r²SCAN+rVV10 run on SnGeSc2S5 (R3m) (remark: without LO-TO splitting) finished: top zone-centre optical mode = 371 cm-1
DFT (r2SCAN) run on In2AlNb6C3 (Cm) finished: crystal density = 7.648 g/cm^3, mean nearest-neighbour distance = 2.381 Å, unit cell dimension a = 5.436 Å, unit-cell parameter b = 9.417 Å, unit-cell edge length c = 7.435 Å, cell angle beta (conventional cell) = 104.1 deg
PET-OMat-S+D3(BJ) (machine-learned potential) run on As4SeS3Br4 (Cm) finished: ω_max(Γ) of the simulation cell = 325.4 cm-1
MS2 run on InGaAlP3 (Imm2) (remark: doubtful: it includes the strain energy of another functional's geometry) finished: E_f = -0.5 eV per atom
DFT (r2SCAN) run on PbGe12Si3 (P3m1) finished: E_f = 0.1 eV per atom
hybrid DFT (HSE06) run on Au3Cu (Pm-3m), -4.5% uniaxial strain along [111] (remark: doubtful) finished: DOS near E_F (about ±0.2 eV) = 0.238 states/eV per atom, mean Fermi velocity ⟨v_F⟩ = 11.03 10⁵ m/s, strain energy per atom = 11.02 meV atom⁻¹
r²SCAN+D3(BJ) run on PtSnS4 (P-3m1), uniaxial strain ∥ [1-100]: +1.5% finished: mean lateral strain ε_lat = -0.542 %
MACE-MPA-0 (machine-learned potential) run on NiNb2 (I4/mcm), +2.4% biaxial strain parallel to (100), zero out-of-plane strain finished: lowest ω_opt(Γ) (< 0 if imaginary) = 89.02 cm-1
PET-OMAD-S (machine-learned potential) run on La3Bi2Se (Immm) finished: lowest ω_opt(Γ) (< 0 if imaginary) = 30.47 cm-1
hybrid DFT (HSE06) run on B19′ TiNi, under +2.4% shear between [100] and [010] (remark: without LO-TO splitting) finished: top zone-centre optical mode = 260 cm-1
DFT (r2SCAN) run on AgAlSnS4 (I-4), +1.6% biaxial strain in the (001) plane finished: perpendicular strain ε_⊥ along the (001) normal = -2.099 %
LDA (VWN) run on NbTaTi (I4mm) finished: DOS near E_F (about ±0.2 eV) = 1.797 states/eV per atom, mean Fermi velocity ⟨v_F⟩ = 3.228 10⁵ m/s
DFT (LDA) run on Al2AsSb (R3m) finished: calculated E_g = 0.6 eV
DFT (PBEsol) run on InVHf2 (P4/mmm) finished: (ρλ)_avg over directions = 11.54 10⁻¹⁶ Ω m², in-plane ρ_0 × λ (⊥ c) = 9.071 10⁻¹⁶ Ω m², c-axis resistivity–mean free path product = 25.27 10⁻¹⁶ Ω m², isotropic Poisson ratio (VRH) = 0.323, longitudinal sound velocity v_l (polycrystalline) = 4.060 km/s, transverse elastic wave velocity in the polycrystal = 2.078 km/s
hybrid DFT (HSE06) run on ZnRb2Cl2Br2 (I4/mmm) (remark: without LO-TO splitting) finished: top zone-centre optical mode = 184 cm-1
hybrid DFT (HSE06) run on CuCaF6 (R-3), +1.6% biaxial strain parallel to (0001), zero out-of-plane strain finished: maximum spin magnetic moment on a single atom = 0.580 Bohr magnetons
r²SCAN+D4+SOC run on Sb3GaP4 (P3m1) (remark: doubtful: the gap is so narrow that the bands may be inverted) finished: electron band mass = 0.44 m_e
MACE-MPA-0 (machine-learned potential) run on MgZn4SeTe4 (Imm2), -2.4% uniaxial strain along [001] finished: volume per atom = 29 Å3/atom
vdW-DF-C09 run on InAu2Ni (P4/mmm), in the PdAu2In lattice finished: DOS near E_F (about ±0.2 eV) = 0.599 states/eV per atom, mean Fermi velocity ⟨v_F⟩ = 4.976 10⁵ m/s, maximum spin magnetic moment on a single atom = 0.000 Bohr magnetons
MS2 run on RbLaSe2 (R-3m) finished: volume per atom = 34 Å3/atom; vs measured: volume 33.60 Å³/atom (153 K, diffraction)
DFT (PBEsol) run on TiWZr2Si4 (Pm) finished: lowest ω_opt(Γ) (< 0 if imaginary) = 112.2 cm-1
HSE06+BSE run on ZnSiN2 (I-42d), -1% (001) biaxial strain finished: refractive index at 589 nm including excitonic effects = 2.329; vs measured: ZnSiN2 (Pna21): refractive index 2.18 (film, at 676.4 nm, in the basal plane, TM guided mode, assumed to be n_y)
DFT (PBEsol) run on Al3Ga3P2Sb4 (P3m1), uniaxial strain ∥ [11-20]: -1.5% finished: strain energy per atom = 1.428 meV atom⁻¹, uniaxial stress (tension positive) = -1.294 GPa
EAM (force field) run on Pt6TaMg (Cmmm) finished: transverse elastic wave velocity in the polycrystal = 1.303 km/s, Debye temperature from elastic constants = 175.5 K